First-principles data

compound & symmetry & system & functional & result & experiment \\
\hline
Tl3Ac2PuS6 & C2/m, no. 12 & - & r²SCAN+rVV10 & Pu-site μ_spin magnitude (incl. SOC) 4.55 Bohr magnetons & - \\
AcMoO4Br & C2/m, no. 12 & - & DFT (r2SCAN) & mean atoms-in-molecules (AIM) basin volume for Ac 22.4 Å³; mean atoms-in-molecules (AIM) basin volume for Mo 11.2 Å³; mean atoms-in-molecules (AIM) basin volume for O 18.1 Å³; mean atoms-in-molecules (AIM) basin volume for Br 40.1 Å³ & - \\
Sc2Hf4Ga3N3 & C2/c, no. 15 & - & DFT (r2SCAN) & mean atomic volume 15.5 Å^3/atom & - \\
Cu2Te2O5Br2 & P-4, no. 81 & - & r²SCAN+U & total magnetic moment per atom 0.00 μB/atom & - \\
La2Pt3CuSn4 & P-4m2 & - & DFT (r2SCAN) & absorptive part of the interband relative permittivity at 3 eV 9.6; absorptive part of the interband relative permittivity at 5 eV 8.0 & - \\
NbPd2 & I4/mmm & - & DFT (r2SCAN) & absorptive part of the interband relative permittivity at 3 eV 33; absorptive part of the interband relative permittivity at 5 eV 9.5 & - \\
Tl2CaInCl5 & Cmc21, no. 36 & - & r²SCAN+rVV10 & E_above_hull 84 meV per atom; crystal binding energy relative to isolated atoms 3.43 eV/atom; calculated density 4.19 g/cm³; heat of formation with spin-orbit effects included -1.596 eV/atom & - \\
CoMnO4 & P-1, no. 2 & - & r²SCAN+U & electron mass 3° off the [011] direction 0.31 mₑ; electron mass 3° off the [01−1] direction 0.40 mₑ; effective mass of conduction electrons along a direction inclined 2° to the reciprocal lattice vector a* 1.2 mₑ & - \\
Ho2ReB6 & Pbam, no. 55 & - & DFT (r2SCAN) & absorptive part of the interband relative permittivity at 0.5 eV 21; absorptive part of the interband relative permittivity at 0.75 eV 23; absorptive part of the interband relative permittivity at 1 eV 20; absorptive part of the interband relative permittivity at 1.25 eV 16; absorptive part of the interband relative permittivity at 1.5 eV 12; absorptive part of the interband relative permittivity at 2 eV 12 & - \\
Pd3Au2B & Immm, no. 71 & - & DFT (r2SCAN) & K0 160 GPa & - \\
CuInSe2 & P3m1 & - & r²SCAN+rVV10 & mean atomic volume 24.2 Å^3/atom & CuInSe2 (I-42d): volume 24.29 Å³/atom (diffraction) \\
MnNi2Au & P4/mmm, no. 123 & - & DFT (r2SCAN) & absorptive part of the interband relative permittivity at 0.5 eV 46; absorptive part of the interband relative permittivity at 0.75 eV 20; absorptive part of the interband relative permittivity at 1 eV 20; absorptive part of the interband relative permittivity at 1.25 eV 19; absorptive part of the interband relative permittivity at 1.5 eV 20; absorptive part of the interband relative permittivity at 2 eV 31 & - \\
CaMg5Ag6 & Immm, no. 71 & - & DFT (r2SCAN) & Drude plasma energy ħΩ_p 6.14 eV; Fermi-surface rms average of vF 9.56 ×10⁵ m/s; bulk resistivity × electron mean free path 13.2 ×10⁻¹⁶ Ω m²; ωp,min 5.63 eV; maximum plasma energy ħω_p 6.39 eV; electrical resistivity times electron mean free path (ρ·λ) for transport along the best axis 12.2 ×10⁻¹⁶ Ω m² & - \\
AgNb(PO4)2 & C2/m, no. 12 & - & DFT (r2SCAN) & per-atom electron population of the occupied O(2p) states 5.0; normalized first moment of the occupied O 2p projected density of states about the VBM -4.21 eV & - \\
TmBe13 & Fm-3c, no. 226 & - & DFT (r2SCAN) & enthalpy of formation -0.20 eV/atom & - \\
HoErO2S & P3m1, no. 156 & - & DFT (r2SCAN) & enthalpy of formation -3.58 eV/atom & - \\
CuAu-ordered CuAlSe2 & P-4m2, no. 115 & - & r²SCAN+rVV10 & K0 31 GPa & CuAlSe2 (chalcopyrite, I-42d): bulk modulus 84 GPa \\
YbLu2Po4 & P2/m & - & r²SCAN+rVV10 & average Bader charge of Yb 1.41 e; average Bader charge of Lu 1.73 e; average Bader charge of Po -1.22 e & - \\
AgPbSF & P4/nmm, no. 129 & - & r²SCAN shifted to the HSE06 gap & ordinary index no at 589 nm (E ⊥ c) 3.15; refractive index for 589 nm light polarised parallel to the c-axis 2.73 & - \\
YHf5 & P-62m, no. 189 & - & DFT (r2SCAN) & per-atom electron population of the occupied Y(4d) states 2.3; occupied Y 4d band centre relative to EF -1.65 eV; per-atom electron population of the occupied Hf(5d) states 3.0; occupied Hf 5d band centre relative to EF -1.47 eV & - \\
Y2RuAlC & P4/mmm, no. 123 & - & DFT (r2SCAN) & per-atom electron population of the occupied C(2p) states 3.2; occupied C 2p band centre relative to EF -3.74 eV & - \\
Ag2AlSnTe4 & I-4, no. 82 & 119Sn Mössbauer spectrum & r²SCAN+rVV10 & Sn isomer shift relative to CaSnO3 or SnO2 3.05 mm/s; Sn quadrupole splitting 0.12 mm/s; electric field gradient Vzz at Sn -1.45 ×10²¹ V/m²; ηQ(Sn) 0.00 & - \\
LiCu2Sn & P63/mmc, no. 194 & - & DFT (r2SCAN) & G-modulus 50.5 GPa; E 127 GPa; Poisson's ratio (μ) 0.25; calculated density 7.00 g/cm³; bulk modulus B 82.6 GPa; A^U 0.60 & - \\
monoclinic NdAl3(BO3)4 & C2/c, no. 15 & - & r²SCAN shifted to the HSE06 gap & long-wavelength index of refraction 1.73; electronic contribution to the dielectric constant 2.99; RI at 589 nm 1.74; long-wavelength Δn 0.074; birefringence Δn at 589 nm 0.076; constringence 75 & NdAl3(BO3)4 (huntite, R32): refractive index 1.72 (along c) \\